Computed values

When orthorhombic Ba3P4 [Fdd2] is calculated with HSE06, the calculated minimum direct band gap is 1.09 eV and the calculated E_g^SOC is 1.09 eV.

In experiments on Mg0.25Zn0.75O (alloy, wurtzite, P63mc), the band gap is 3.8 eV (film, 300 K, optical absorption). When orthorhombic MgZn3O4 [Pmn2_1] is calculated with HSE06, the calculated E_g is 3.23 eV.

We ran an optimally tuned hybrid (PBE-based, with a spin-orbit correction) on rhombohedral HgZnS2 [R3m] and found that its calculated energy difference ΔE_g between the smallest direct and fundamental band gaps using the optimally tuned (OT) hybrid is 0.00 eV.

As measured, LuGa3 (Pm-3m) has a volume of 18.11 Å³/atom (diffraction). We ran r2SCAN on L12 LuGa3 and found that its average volume per atom is 18.0 A^3/atom.

When monoclinic Ca6Al2O [C2/m] is calculated with r2SCAN, for the best-conducting or the mean polarisation (remark: above a zero of ε1 at 1.11 eV that is too damped to count), the ħω_p of the lowest plasmon (most conductive polarisation or polarisation average) is 9.30 eV.

We ran r2SCAN+U on monoclinic MnPd3O6 [P2/m] (remark: the magnetic order is undecided) and found that its net magnetization is 0.31 μB per atom.

We ran r2SCAN+rVV10 on orthorhombic La4Pt2Bi [Cmcm] and found that its theoretical density is 8.64 g/cm3, its decomposition energy ΔE_d (compound minus competing phases) is 52 meV per atom, its cohesive energy (E_coh) is 5.59 eV per atom and its electronic DOS g(E_F) is 0.65 per eV per atom.

When monoclinic SrLaMgSbO6 [Pc] is calculated with HSE06, the calculated E_g is 5.45 eV.

We ran r2SCAN+rVV10 on Sc2O2S [P63/mmc] and found that its bulk modulus B_0 is 154 GPa.

We ran r2SCAN on hexagonal YGa2 [P6/mmm] and found that its electrical resistivity of a square nanowire 8 nm wide at 300 K (r2SCAN, with any SOC correction) is 37.7 micro-ohm cm, its electron Drude lifetime τ_D at T = 300 K from r2SCAN, with spin–orbit correction if any is 7.7 fs, its Ziman resistivity ρ_e-ph at T = 77 K is 5.55 micro-ohm cm, its r2SCAN plasma energy including any spin-orbit correction is 4.78 eV, its d ln ρ_e-ph/dT at T = 300 K (r2SCAN, SOC-corrected where applicable) is 0.348 % per K and its resistivity along the most resistive direction divided by that along the least resistive (r²SCAN, any spin-orbit correction included) is 2.00.

We ran r2SCAN's bands fitted to HSE06's (with spin-orbit coupling) on tetragonal MgHgCd2S4 [I-42m] and found that its electronic band gap used (HSE06 hybrid functional, spin-orbit effects included) is 2.21 eV.

When orthorhombic Th2CoC [Cmcm] is calculated with r2SCAN, the intrinsic resistivity at 300 K is 47.0 micro-ohm cm.

We ran r2SCAN with independent particles and HSE06's gap, at long wavelengths on chalcopyrite MgSiAs2 and found that its IPA birefringence Δn(0) in the static limit is 0.024 and its long-wavelength refractive index (IPA) is 2.93.

When the (331) surface of MgCd7Te8 [F-43m] is calculated with r2SCAN+rVV10, the surface energy is 0.48 J m-2.

When the (100) facet of monoclinic BaZnGaF7 [P2_1/c] is calculated with r2SCAN, the surface energy is 0.53 J m-2.

When sulvanite-type Cu3VSe4 is calculated with r2SCAN, the theoretical density is 5.32 g/cm3, the decomposition energy ΔE_d (compound minus competing phases) is -124 meV per atom and the cohesive energy (E_coh) is 3.88 eV per atom.

When MgPt3 (P4/mmm) is measured, the volume is 14.00 Å³/atom (diffraction). When L12 MgPt3 is calculated with r2SCAN, the average volume per atom is 15.1 A^3/atom.

When Mg2HgTe3 [Cc] is calculated with r2SCAN (remark: without LO-TO splitting), the maximum zone-center phonon frequency (no LO-TO splitting) is 263 cm-1.

We ran phonons alone in PBEsol, at 300 K on WC-type VN [P-6m2] and found that its electron MFP at 300 K is 31.5 nm.

We ran r2SCAN on the (211) facet of tetragonal Mo2MnB2 [P4/mbm] and found that its surface energy is 3.14 J m-2.

We ran r2SCAN on orthorhombic Y3ZrN4 [Cmmm] and found that its formation energy is -1.97 eV per atom.

In experiments on Sr2PbO4 (Pbam), the formation enthalpy is -1565 kJ/mol (powder, 298.15 K, isoperibol solution calorimetry in 6M HCl). We ran HSE06 on Sr2PbO4 [Cmce] and found that its formation energy is -2.01 eV per atom.

We ran r2SCAN on monoclinic Rh4Ge3As [Pm] and found that its theoretical density is 9.61 g/cm3, its decomposition energy ΔE_d (compound minus competing phases) is -5 meV per atom, its cohesive energy (E_coh) is 5.12 eV per atom and its electronic DOS g(E_F) is 0.27 per eV per atom.

When MnInSiO5 [Pnnm] is calculated with r2SCAN+U, the shear modulus of elasticity is 46 GPa and the Young's modulus E is 120 GPa.